Computed values

monoclinic CaPbBi₂Mn₄Al₂O₁₆ (Pm) by r²SCAN+U+rVV10 => bulk modulus 111 GPa
trigonal Ta₂CSe₂ (P-3m1) by r2SCAN => bulk modulus 53 GPa
Li2Mg(CO3)2·2H2O (P21/c) by r²SCAN+rVV10 => bulk modulus 36 GPa
Cu2MgGeSe4 (I-4) by r2SCAN => bulk modulus 63 GPa
orthorhombic AlAs (Pbca) by r2SCAN => bulk modulus 71 GPa [experiment: AlAs (F-43m): bulk modulus 74 GPa (X-ray diffraction in a diamond anvil cell)]
InGaW3O12 (P213) by PBEsol => bulk modulus 40 GPa
triclinic NaGdZn₆Ni₁₂O₃₂ (P1) by r²SCAN+U => bulk modulus 161 GPa
cubic Mg₃ZnO₄ (I-43m) by r2SCAN => bulk modulus 173 GPa
monoclinic Co₂PtGe₄As₂ (P2₁/c) by r2SCAN => bulk modulus 129 GPa
trigonal Cs₂Mo₆Se₃S₃ (P-3) by r²SCAN+rVV10 => bulk modulus 38 GPa
monoclinic Sc₅GeS₅ (C2/m) by r2SCAN => bulk modulus 83 GPa
TlErZnS3 (Cmcm) by r2SCAN => bulk modulus 35 GPa
triclinic PbHf₄Zr₃O₁₆ (P1) by r2SCAN => bulk modulus 191 GPa
hexagonal CaAuSb (P6₃mc) by r2SCAN => bulk modulus 50 GPa
orthorhombic Na₂CaGeO₄ (Pmn2₁) by r2SCAN => bulk modulus 65 GPa
rhombohedral NaCrF₆ (R-3) by r²SCAN+U => bulk modulus 10 GPa